Simulation summary

| formula | symmetry | observed | functional | result |
|---|---|---|---|---|
| Si: the Si(001) surface with 1 Ge, 1 O, 1 Si and 3 H added, structure 0f98ff | - | - | r2SCAN | total energy change from the initial state -0.40 eV |
| Li4Lu5Po8Te2 | P-3m1 | - | r²SCAN+rVV10 | E_form -1.16 eV/atom |
| hexagonal tantalum disilicide | - | volume = 14.47 Å³/atom (diffraction) | r2SCAN | mean atomic volume 14.4 Å³ per atom |
| RaPtSi | No. 198 | - | r2SCAN | E_form -0.95 eV/atom |
| Ca in 8 nm of Al1Ga18In17N36 | - | - | HSE06 multiphonon and radiative capture coefficients in Shockley-Read-Hall statistics | log10 of the Shockley–Read–Hall lifetime -5.74 s |
| La3Sc (111) surface | No. 221 | - | PBE | surface energy 0.81 J/m^2 |
| TlInBr4Cl2 | No. 5 | - | r²SCAN+rVV10 | mean atomic volume 30.4 Å³ per atom |
| LiYTe2 | No. 166 | - | r²SCAN+rVV10 | E_form -1.53 eV/atom |
| Ti3Cd2C2 | No. 166 | - | r2SCAN | ρ_calc 6.48 g cm⁻³; energy above the convex hull of competing phases -27 meV atom⁻¹; energy of cohesion 5.19 eV/atom; electronic DOS g(EF) 0.32 per eV per atom |
| SrTl2Al2 | No. 139 | - | r²SCAN+rVV10 | E_form -0.12 eV/atom |
| WMo7N12 (001) surface | No. 5 | - | r2SCAN | surface energy 2.33 J/m^2 |
| Ca3O2(CN2) | P-3m1 | - | r²SCAN+U, scaled to measurement | Mn²⁺ luminescence energy from r2SCAN+U 1.89 eV |